DFT results

PET-OMAD-S (machine-learned potential) run on VNb5N6 (P-6m2), +1% biaxial strain in the (11-20) plane finished: V/N = 10 A^3/atom
LAK run on cubic potassium tetrathioantimonate (K3SbS4) (#217) finished: ΔHf = -1.1 eV/atom
r2SCAN run on Mn2P (P-62m), no spin finished: total energy relative to the ferromagnetically initialized calculation = 590.0 meV per Mn atom
GW (G0W0@PBE) run on tetragonal Hf1 O4 Sn1 (#88), cell parameters taken from SnGeO4 finished: calculated E_gap = 5.2 eV
PBE run on Ba2CrMnO6 (P-3m1), +2% biaxial strain in the (0001) plane finished: unit-cell parameter a = 5.912 angstrom, cell parameter along the c axis = 4.743 angstrom, calculated density = 5.525 g cm⁻³, mean NN distance = 2.134 angstrom, minimum distance from Ba to its nearest neighbors = 2.962 angstrom, longest Ba–neighbour distance in the first coordination sphere = 3.061 angstrom
PBEsol run on AuNiSe2 (Amm2) finished: V/N = 21 A^3/atom
EAM (force field) run on orthorhombic Ag1 Co1 Cu1 (#44), under 9 GPa finished: V/N = 13 A^3/atom
PBEsol run on monoclinic C5 Mo6 (#12), uniaxial strain ∥ [100]: +3% finished: electronic DOS in a window of about ±0.4 eV centered on the Fermi energy = 0.600 states/eV per atom, strain energy per atom = 8.959 meV atom⁻¹, σ_uniaxial (tensile > 0) = 8.751 GPa
PBEsol run on orthorhombic C1 Cr1 N2 W2 (#38), uniaxial strain ∥ [100]: -0.5% finished: V/N = 9 A^3/atom
PBEsol run on orthorhombic Hf1 O8 Ti1 Zr2 (#25), under 12 GPa finished: longest O–neighbour distance in the first coordination sphere = 2.584 angstrom, volumetric change = -4.145 %
PBE run on orthorhombic palladium monosilicide (PdSi) (#59), under 8 GPa finished: V/N = 14 A^3/atom [experiment: PdSi (Pnma) at ambient pressure: volume 14.51 Å³/atom (diffraction)]
MACE-MPA-0+D3(BJ) (machine-learned potential) run on cubic Cs1 Li1 O6 Ta2 (#225) finished: V/N = 13 A^3/atom
WC run on cubic In1 Li2 Pb1 (#225) (remark: doubtful) finished: electronic DOS in a window of about ±0.2 eV centered on the Fermi energy = 0.373 states/eV per atom, avg. Fermi velocity vF = 11.06 10⁵ m/s
MACE-MPA-0 (machine-learned potential) run on monoclinic Ag1 Co2 Cu3 (#6) finished: V/N = 13 A^3/atom
PBE run on orthorhombic Fe4 Mo10 Ru1 (#38) finished: unit-cell parameter a = 4.902 angstrom, lattice parameter b = 13.25 angstrom, cell parameter along the c axis = 13.25 angstrom
PBE+D3(BJ) run on tetragonal germanium disulphide (#122) finished: calculated minimum vertical band gap = 2.491 eV
PBE run on tetragonal In3 P1 Sb2 (#139) finished: V/N = 27 A^3/atom
PBEsol run on InYN2 (R3m) finished: CBM effective mass = 0.14 mₑ
PBEsol run on Ag2GaAlS4 (I-4), +2.4% biaxial strain in the (001) plane, other dimensions held finished: lowest q = 0 optical phonon frequency ν_opt (minus sign if imaginary) = 40.64 1/cm
revPBE+D3(BJ)-ATM run on tetragonal scandium(III) phosphate (ScPO4) (#82) finished: ΔHf = -2.7 eV/atom
PBEsol run on monoclinic Al1 N4 Sc2 Y1 (#5) finished: V/N = 11 A^3/atom
PBEsol run on orthorhombic ordered CdS0.5Se0.5 (#31), +3.6% shear, axes [100] and [010] finished: strain energy per atom = 1.594 meV atom⁻¹, shearing stress (τ) = 0.530 GPa
PBE+D3(BJ) run on monoclinic As1 Cl4 N2 P1 (#8) finished: ΔHf = -0.4 eV/atom
PBEsol run on SrAl4 (I4/mmm) finished: ΔHf = -0.2 eV/atom
PBEsol run on rhombohedral As2 K4 Zn1 (#166) finished: unit-cell parameter a = 5.689 angstrom, cell parameter along the c axis = 26.72 angstrom, calculated density = 2.472 g cm⁻³, mean NN distance = 2.896 angstrom [experiment: a = 5.753, c = 26.866 Å (293 K, diffraction structure refinement)]
PET-MAD-S 1.6 (machine-learned potential) run on Pd2Te2SeS (Pm) finished: lowest q = 0 optical phonon frequency ν_opt (minus sign if imaginary) = 78.09 1/cm
PBEsol run on GaP (Pa-3) finished: calculated density = 4.554 g cm⁻³, mean NN distance = 2.324 angstrom, unit-cell parameter a = 6.647 angstrom, mean bond length between the P site and its 4 nearest neighbours = 2.378 angstrom [experiment: GaP (F-43m): density 4.13 g/cm³ (theoretical density)]
LDA run on hexagonal Al1 Co6 Ta1 (#187) finished: electronic DOS in a window of about ±0.2 eV centered on the Fermi energy = 1.431 states/eV per atom, spin polarization around the Fermi energy = -47.85 %, maximum atom-resolved spin moment = 0.995 Bohr magnetons
PBE run on orthorhombic ordered Zr0.5Ti4.5Ge3 (#38), +0.8% isotropic strain within the (010) plane finished: V/N = 17 A^3/atom
BLYP run on rhombohedral ordered Cd0.2Zn0.8O (#160) (remark: doubtful: it includes the strain energy of another functional's geometry) finished: ΔHf = -1.5 eV/atom
MACE-MPA-0 (machine-learned potential) run on trigonal C8 Pb1 Si7 (#156), uniaxial strain ∥ [0001]: -2% finished: V/N = 11 A^3/atom
MACE-MPA-0 (machine-learned potential) run on monoclinic Ge1 Ni3 Pt1 Si3 (#6), +1% isotropic strain within the (001) plane finished: strain energy per atom = 1.785 meV atom⁻¹, mean in-plane normal stress in the tension-positive convention = 2.115 GPa